Calculated properties

formula; symmetry; system; theory; remark; result; observed
tetragonal AsB₅N₄; #82; -; PET-OMAD-S (machine-learned potential); -; volume per atom 7.2 Å3/atom; -
monoclinic Ge₂Pt₂Si; #8; -; r2SCAN meta-GGA; -; formation energy from the elements -0.25 eV/atom; -
monoclinic AlGa₃P₂Sb₂; #5; biaxial ε∥ = -3%, (100) plane; r2SCAN meta-GGA; without LO-TO splitting; top zone-centre optical mode 441 cm^-1; -
tetragonal As₂CsTa; #122; -; PET-MAD-S 1.6 (machine-learned potential); "doubtful: it relaxed to a cell whose proportions differ from the given one's by over 8%; without LO-TO splitting"; top zone-centre optical mode 334 cm^-1; -
Pt2Ag3; R-3m; -; EAM (force field); -; lowest q = 0 optical phonon frequency ν_opt (minus sign if imaginary) 37.68 cm^-1; -
chalcopyrite AsGa₂Sb; -; -; SCAN+rVV10; -; volume per atom 25.3 Å3/atom; -
monoclinic Cd₃SSe₃TeZn₂; #8; ε_[010] = +1%, uniaxial; CHGNet 0.3.0+D3(BJ) (machine-learned potential); without LO-TO splitting; top zone-centre optical mode 241 cm^-1; -
Sr2FeTaO6; Fm-3m; -; r2SCAN meta-GGA; not the ground state; largest atomic spin magnetic moment 4.077 Bohr magnetons; -
orthorhombic Ni₂SnZr₂; #65; biaxial ε∥ = +0.75%, (010) plane; HSE06 hybrid DFT; -; volume per atom 17.6 Å3/atom; unstrained Ni2SnZr2 (P4/mbm): volume = 17.05 Å³/atom (diffraction)
monoclinic Ag₄AuSn; #12; -; BEEF-vdW; -; average DOS within approximately ±0.2 eV of the Fermi level 0.280 states/eV per atom; -
orthorhombic BaMg₃O₅Sr; #44; -; WC; doubtful: it includes the strain energy of another functional's geometry; excess enthalpy over a mechanical mixture of Immm Sr₂Mg₃O₅ and Immm Ba₂Mg₃O₅ 9.963 meV atom⁻¹; -
orthorhombic C₄HfNb₂Ta; #65; -; r2SCAN+SOC; -; average DOS within approximately ±0.2 eV of the Fermi level 0.323 states/eV per atom; -
tetragonal AgMg₄Zr; #123; -; DFT-LDA; -; average DOS within approximately ±0.2 eV of the Fermi level 0.531 states/eV per atom; -
orthorhombic BaH₄P₄Sr₃; #44; -; rev-vdW-DF2; -; directionally averaged hole effective mass (harmonic mean) 0.612 m₀; -
Hf3Se3S2Te; P1; -; r2SCAN+D3(BJ); -; volume per atom 25.6 Å3/atom; -
monoclinic Br₅InK₂; #5; -; r2SCAN meta-GGA; -; volume per atom 40.3 Å3/atom; -
cubic AlIrNbTi; #216; -; HSE06 hybrid DFT; not the ground state; "average DOS within approximately ±0.2 eV of the Fermi level 0.070 states/eV per atom; spin polarization near the Fermi level 74.99 %; VRH shear modulus G 101.8 GPa; Hill Young's modulus EH 260.4 GPa; elastic modulus C11 306.2 GPa; elastic modulus C12 141.1 GPa"; -
monoclinic Mo₂SSe₇W₂; #8; -; vdW-DF2; -; calculated Eg 0.63 eV; -
delafossite CoO₂Pd; #166; under an applied pressure of 10 GPa; r2SCAN+rVV10; -; out-of-plane (c-axis) ρλ product 6567 10⁻¹⁶ Ω m²; -
cubic CaF₆Sn; #225; -; r2SCAN+rVV10+SOC; -; volume per atom 18.5 Å3/atom; -
Ta2NbAsN2; Amm2; -; PET-OMAD-S (machine-learned potential); -; lowest q = 0 optical phonon frequency ν_opt (minus sign if imaginary) 151.7 cm^-1; -
rhombohedral MgO₂Zn; #160; ε_[112̄0] = -3%, uniaxial; r2SCAN meta-GGA; -; "total energy per atom referenced to zero strain 4.639 meV atom⁻¹; σ (uniaxial, tension positive) -4.210 GPa"; -
cubic perovskite BaO₃Zr; -; ε_[001] = -1%, uniaxial; B3PW91; -; calculated direct gap Eg,dir 5.173 eV; unstrained BaO3Zr (cubic perovskite, Pm-3m): smallest direct gap = 4.89 eV (UV-visible transmittance)
cubic Be₃Se₄Zn; #215; -; DFT (PBEsol); -; volume per atom 18.2 Å3/atom; -